Task: estimate the r²SCAN result for Cs2CdO2 (I4/mmm).
Answer: volume 28.3 Å³/atom

Q: What does r2SCAN+rVV10 give for Cd(OH)Br (R3m)?
A: The volume is 16.0 Å³/atom.

Task: estimate the r2SCAN+rVV10 result for Rb2Li4Zn2Te7 (P2/m).
Answer: volume 29.8 Å³/atom

Task: estimate the r2SCAN+rVV10 result for Na3CuI4 (I-43m) (no spin).
Answer: volume 30.1 Å³/atom

Task: estimate the GGA-PBE result for Ba2Ga3SnH3 (P3m1).
Answer: volume 20.8 Å³/atom

Task: estimate the r2SCAN+rVV10 result for LuIn7P8S32 (C2) (no spin).
Answer: volume 24.1 Å³/atom

Q: What does r²SCAN give for Lu5Ir2Si2Te4 (Pm)?
A: The volume is 25.3 Å³/atom.

Experimentally, Na2AuSb (Cmcm) has a volume of 25.62 Å³/atom (diffraction).
Task: estimate the r²SCAN result for Na2AuSb (Cmcm).
Answer: volume 25.7 Å³/atom

Measurements on Tl3TaS4 (I-43m) find a volume of 28.20 Å³/atom (diffraction).
Q: What does r2SCAN+rVV10 give for Tl3TaS4 (I-43m)?
A: The volume is 28.0 Å³/atom.

Experimentally, CaAgSb (Pnma) has a volume of 24.75 Å³/atom (diffraction).
Task: estimate the r²SCAN result for CaAgSb (P-62m).
Answer: volume 24.8 Å³/atom

As measured, YCI (C2/m) has a volume of 24.03 Å³/atom (diffraction).
Q: What does r2SCAN+D4 give for YCI (C2/m)?
A: The volume is 24.9 Å³/atom.

Task: estimate the rev-vdW-DF2 result for BiBr (C2/m).
Answer: volume 35.1 Å³/atom

Task: estimate the r²SCAN result for TlGa2Cl7 (C2).
Answer: volume 30.8 Å³/atom

As measured, SbI3 (R-3) has a volume of 42.20 Å³/atom (diffraction).
Task: estimate the r2SCAN+rVV10 result for SbI3 (R3c).
Answer: volume 42.3 Å³/atom

Task: estimate the r2SCAN+rVV10 result for Cs2RbCuS2 (P42/mnm).
Answer: volume 38.3 Å³/atom

Q: What does r²SCAN give for PON (P1)?
A: The volume is 11.4 Å³/atom.

Task: estimate the r2SCAN+rVV10 result for Na2SbBr4 (I4/mmm).
Answer: volume 29.5 Å³/atom

Q: What does r2SCAN+rVV10 give for RbNa2Bi (Pmmn)?
A: The volume is 37.2 Å³/atom.

Q: What does r²SCAN give for Ca5Al5Si3H2 (R3m)?
A: The volume is 21.3 Å³/atom.

In experiments on ZrSi (Pnma), the volume is 17.41 Å³/atom (diffraction).
Q: What does r²SCAN give for alpha-ZrSi?
A: The volume is 17.7 Å³/atom.

Q: What does r²SCAN give for Ba8CaTe3O18 (P-3)?
A: The volume is 16.4 Å³/atom.

Q: What does vdW-DF3-opt2 give for ZrTeI (Pmmn)?
A: The volume is 30.8 Å³/atom.

Q: What does r²SCAN give for KNaAl2O4 (I-4)?
A: The volume is 13.4 Å³/atom.

Q: What does r²SCAN give for VCuBe4 (P-3m1)?
A: The volume is 9.3 Å³/atom.